Crystal, Symmetry, System, Functional, Result, measured
Pd2NiSn, Fm-3m, on the lattice of Pd2AgSn, DFT (PBEsol), DOS within ~0.2 eV of EF 0.668 states/eV per atom; average vF 5.285 10⁵ m/s; highest spin moment of any atom 0.000 μ_B, -
InGa3P2Sb2, P3m1, on the lattice of InAl3P2Sb2, r2SCAN+D3(BJ)-ATM, DOS within ~0.2 eV of EF 0.030 states/eV per atom, -
tetragonal MgCoNi2C, #123, -, DFT-LDA, DOS within ~0.2 eV of EF 0.694 states/eV per atom, -
Pd2MgCu3, P4/mmm, on the lattice of Pd2AgCu3, r2SCAN meta-GGA, DOS within ~0.2 eV of EF 0.322 states/eV per atom, -
Heusler Co2FeSi, -, -, OFR2, DOS within ~0.2 eV of EF 0.757 states/eV per atom; average vF 2.928 10⁵ m/s; spin polarisation of the electronic states near the Fermi level -56.92 %; highest spin moment of any atom 2.880 μ_B, "ordered moment = 2.6 μB (L2_1 full Heusler, for Fe, 300 K, XMCD at L2)"
trigonal Ba2Zn3, #164, -, r2SCAN meta-GGA, DOS within ~0.2 eV of EF 0.761 states/eV per atom; ħω_p (directional average) 3.549 eV; Drude ħω_p (ab-plane component) 3.967 eV; orientation-averaged ρλ product 20.56 10⁻¹⁶ Ω m²; basal-plane ρλ 18.14 10⁻¹⁶ Ω m², -
cubic TiVMoCu, #216, -, DFT (PBEsol), DOS within ~0.2 eV of EF 1.220 states/eV per atom; average vF 2.613 10⁵ m/s; G_VRH 56.38 GPa; E_Hill 153.9 GPa; elastic stiffness constant C11 241.6 GPa; elastic stiffness constant C12 163.0 GPa, -
BaGa2, Fd-3m, -, HSE06 hybrid DFT, DOS within ~0.2 eV of EF 0.405 states/eV per atom, -
tetragonal ScTiCo4Al2, #123, -, WC, DOS within ~0.2 eV of EF 0.704 states/eV per atom; spin polarisation of the electronic states near the Fermi level 23.02 %; highest spin moment of any atom 0.136 μ_B, -
orthorhombic TaNbMn, #74, on the lattice of TaVMn, DFT-LDA, DOS within ~0.2 eV of EF 1.149 states/eV per atom, -
orthorhombic Hf2TaVC4, #65, on the lattice of Hf2TaNbC4, TPSS, DOS within ~0.2 eV of EF 0.439 states/eV per atom, -
rhombohedral Sc2ZnAl3, #166, "+1.5% biaxial strain in the (0001) plane, other dimensions held", r2SCAN-L, DOS within ~0.2 eV of EF 0.713 states/eV per atom; energy difference ΔE with respect to the unstrained lattice 4.942 meV atom⁻¹; mean biaxial stress (tension positive) 3.348 GPa, -
cubic Cu3BiSe4, #215, -, HSE06 hybrid DFT, DOS within ~0.2 eV of EF 0.298 states/eV per atom, -
tetragonal LuTa2Ru3, #123, -, LAK, DOS within ~0.2 eV of EF 0.706 states/eV per atom, -
tetragonal NbMoCu, #129, -, AM05, DOS within ~0.2 eV of EF 0.824 states/eV per atom, -
tetragonal CaGaIn5, #123, -, AM05, DOS within ~0.2 eV of EF 0.397 states/eV per atom, -